O$_2$SnZn (P2$_1$/m)
functional: LDA
V/N: 14 A^3/atom

FeSe2 (P63/mmc)
functional: LDA
V/N: 18 A^3/atom
experiment: FeSe2 (Pnnm): volume 16.61 Å³/atom (diffraction)